Simulation summary

Calculations on La24Al7VO48 (Cm) with DFT-HSE06 (remark: the magnetic order is undecided) yield a site magnetic moment (max.) of 1.43 μ_B and a μ_0M_s of 0.02 T.

With DFT-r2SCAN, we obtain for Mg₄AuTi₅O₁₆ (P1, #1) a site magnetic moment (max.) of 0.31 μ_B, a μ_0M_s of 0.00 T and an E(lowest non-FM order) − E(FM) of -14 meV per magnetic atom.

With r2SCAN+U, we obtain for Li₄Mn₃Ti₅O₁₆ (Pm, #6) (remark: the magnetic order is undecided) a site magnetic moment (max.) of 3.99 μ_B, a μ_0M_s of 0.19 T and an E(lowest non-FM order) − E(FM) of -36 meV per magnetic atom.

With DFT-r2SCAN, we obtain for Mn₂₈Ni (I4̄3m, #217) a site magnetic moment (max.) of 3.90 μ_B, a μ_0M_s of 0.00 T and a magnitude of the spin polarization at the Fermi level of 0.00 %.

Calculations on MnVTe₃ (R3̄, #148) with r2SCAN+rVV10 yield a site magnetic moment (max.) of 4.12 μ_B, a μ_0M_s of 0.55 T, a magnitude of the spin polarization at the Fermi level of 93 % and an E(lowest non-FM order) − E(FM) of 22 meV per magnetic atom.

With DFT-r2SCAN, we obtain for V5Te8 (C2/m) a site magnetic moment (max.) of 2.01 μ_B, a μ_0M_s of 0.32 T, a magnitude of the spin polarization at the Fermi level of 79 % and an E(lowest non-FM order) − E(FM) of 16 meV per magnetic atom.

Calculations on YFe2 (P63/mmc) with DFT-r2SCAN yield a site magnetic moment (max.) of 2.66 μ_B, a μ_0M_s of 0.89 T, a magnitude of the spin polarization at the Fermi level of 65 % and an E(lowest non-FM order) − E(FM) of 16 meV per magnetic atom. As measured, YFe2 (Fd-3m) has a saturation moment per atom of 0.9667 μB (4.2 K, saturation magnetization). As measured, YFe2 (cubic, Fd-3m) has an ordered moment of 1.77 μB (for Fe, from net magnetization and neutron Y moment).

With DFT-r2SCAN, we obtain for Ca₄₇CrSn₁₆O₁₆ (I4/mmm, #139) (remark: the magnetic order is undecided) a site magnetic moment (max.) of 3.28 μ_B, a μ_0M_s of 0.03 T, a magnitude of the spin polarization at the Fermi level of 83 % and an E(lowest non-FM order) − E(FM) of 0.0 meV per magnetic atom.

With r2SCAN+U+rVV10, we obtain for Ni₄ScSb₃O₁₂ (P1, #1) a site magnetic moment (max.) of 1.67 μ_B, a μ_0M_s of 0.00 T and an E(lowest non-FM order) − E(FM) of -33 meV per magnetic atom.

Calculations on FeNiAs₄ (P2/m, #10) with DFT-r2SCAN yield a site magnetic moment (max.) of 0.98 μ_B, a μ_0M_s of 0.00 T, a magnitude of the spin polarization at the Fermi level of 0.00 % and an E(lowest non-FM order) − E(FM) of -6 meV per magnetic atom.

Calculations on Ta3V7Si6 (P-62m) with DFT-r2SCAN yield a site magnetic moment (max.) of 1.13 μ_B, a μ_0M_s of 0.17 T, a magnitude of the spin polarization at the Fermi level of 13 % and an E(lowest non-FM order) − E(FM) of 11 meV per magnetic atom.

With r2SCANh, we obtain for NiVO₄ (C2/m, #12) (remark: the magnetic order is undecided) a site magnetic moment (max.) of 0.92 μ_B, a μ_0M_s of 0.18 T and an E(lowest non-FM order) − E(FM) of -1 meV per magnetic atom.